Computed values

Compound, Symmetry, Case, measured, Method, Remark, Result
CoCuBC, Amm2, -, -, DFT (PBEsol), -, DOS within ~0.2 eV of EF 0.525 states/eV per atom; Fermi-surface average of vF 2.728 10⁵ m/s
sodium cobalt oxide, "Pmmn, No. 59", -, -, LDA+U, -, DOS within ~0.2 eV of EF 0.130 states/eV per atom; electron spin polarization in an energy window around EF 95.76 %
Mg2AuCu3, R-3m, -, -, DFT (PBE), -, cell volume per atom 16 Å^3/atom
K2PdF4, I4/mmm, -1% biaxial strain in the (001) plane, -, DFT (PBE), -, a 4.343 angstrom; cell length c 13.15 angstrom; density ρ 3.490 g/cm3; mean nearest-neighbour distance 2.274 angstrom; minimum first-shell distance around K 2.603 angstrom; longest K–neighbour distance in the first coordination sphere 3.083 angstrom
Ag2CuBr3, "P-3m1, No. 164", -, -, PET-MAD-S 1.6 (machine-learned potential), without LO-TO splitting, highest optical phonon frequency at Γ 148 cm^-1
aluminium tantalate, "P-4m2, No. 115", -, -, revTPSS, doubtful: it includes the strain energy of another functional's geometry, formation enthalpy -2.7 eV per atom
delafossite AuAlO2, "R-3m, No. 166", -, -, DFT (PBE), -, elastic tensor component C13 87.86 GPa; elastic tensor component C33 450.0 GPa; elastic tensor component C44 35.08 GPa; isotropic Poisson ratio (VRH) 0.315; longitudinal sound velocity vl (polycrystalline) 5.369 km s⁻¹; vt (polycrystal) 2.791 km s⁻¹
TaNbN2, "Amm2, No. 38", "under uniaxial strain of +1% in the [100] direction, other dimensions fixed", -, r2SCAN meta-GGA, -, theoretical VBM–CBM gap 0.0 eV
PbCl2-type ytterbium dihydride, -, under uniaxial strain of -1% in the [100] direction, unstrained YbH2 (Pnma): volume 11.78 Å³/atom (diffraction), DFT (PBEsol), -, cell volume per atom 11 Å^3/atom
ZrTi2N3, "Cmmm, No. 65", -, -, PET-OMat-S (machine-learned potential), -, compression modulus 246 GPa
Mg2HgSeTe2, I-4m2, "+3.6% biaxial strain in the (001) plane, other dimensions held", -, DFT (PBE), without LO-TO splitting, highest optical phonon frequency at Γ 256 cm^-1
Nb3Sb, "Pm-3n, No. 223", under uniaxial strain of +1.6% in the [001] direction, -, DFT (PBEsol), doubtful, DOS within ~0.2 eV of EF 0.473 states/eV per atom
HfZrTiN3, "P3m1, No. 156", +1.6% biaxial (0001) strain at constant perpendicular cell length, -, MACE-MPA-0 (machine-learned potential), -, E(ε) − E(0) 10.34 meV per atom; mean in-plane stress σ∥ (positive = tensile) 8.918 GPa
NbWTi2O8, Imm2, +2% uniaxial strain along [010], -, PET-MAD-S 1.6 (machine-learned potential), -, cell volume per atom 11 Å^3/atom
zinc metastannate, "R3c, No. 161", +1% (0001) biaxial strain, -, DFT (PBE), doubtful, hole effective mass (harmonic mean over directions) 2.988 m0
CdZn2Sn, F-43m, -, -, DFT (PBE), "doubtful: the k-mesh, or the interpolation on it, may be too coarse", DOS within ~0.2 eV of EF 0.339 states/eV per atom
Li3AgO3, "P42/mnm, No. 136", -, -, DFT (PBE), -, density ρ 3.862 g/cm3; mean nearest-neighbour distance 1.950 angstrom; a 9.205 angstrom; cell length c 3.586 angstrom; average nearest-neighbor distance at the 4-coordinate Ag site 2.035 angstrom
fcc platinum, -, -, volume 15.08 Å³/atom (diffraction), rSCAN, -, cell volume per atom 15 Å^3/atom
SbTaS4, "Cm, No. 8", -, -, PBE+D3(BJ), -, theoretical VBM–CBM gap 0.0 eV
potassium tetrafluoroargentate(II), "Cmmm, No. 65", -, -, r2SCAN+D3(BJ), doubtful: it relaxed to a cell whose proportions differ from the given one's by over 8%, formation enthalpy -2.2 eV per atom
InZnSiN3, "Cc, No. 9", -1.2% (001) biaxial strain, -, MACE-MPA-0 (machine-learned potential), -, cell volume per atom 12 Å^3/atom
AlBN2, "Amm2, No. 38", under 0.5 GPa, -, rVV10, -, cell volume per atom 11 Å^3/atom
Fe6Zn2BN, P4/mmm, -, -, MACE-MPA-0 (machine-learned potential), -, compression modulus 194 GPa
IrCo2, "P3m1, No. 156", -, -, MACE-MPA-0 (machine-learned potential), -, compression modulus 262 GPa
Mg2Cl3Br, "P-6m2, No. 187", -, -, DFT (PBEsol), without LO-TO splitting, highest optical phonon frequency at Γ 346 cm^-1
Hf2TiCrN4, "P2/m, No. 10", -, -, r2SCAN meta-GGA, -, net magnetic moment μ 0.0 μB/atom
AgInBi, "Imm2, No. 44", -, -, SCAN, doubtful: it includes the strain energy of another functional's geometry, formation enthalpy 0.2 eV per atom
SnPb2Se2Te, P3m1, -, -, DFT-LDA, -, formation enthalpy -0.4 eV per atom
Li8WO6, "R-3, No. 148", -, -, DFT-LDA, doubtful: it includes the strain energy of another functional's geometry, formation enthalpy -2.1 eV per atom
LuAu3Al7, "R-3c, No. 167", under uniaxial strain of +1% in the [11-20] direction, -, r2SCAN meta-GGA, -, average transverse strain -0.274 %
ZrMo5N6, "C2/m, No. 12", +3% (010) biaxial strain, -, DFT (PBEsol), -, longest Zr–neighbour distance in the first coordination sphere 2.285 angstrom; ε⊥ (normal to the (010) plane) -1.995 %
B1 sodium bromide, -, -, band gap 7.1 eV, GW (G0W0@LDA), -, theoretical VBM–CBM gap 6.7 eV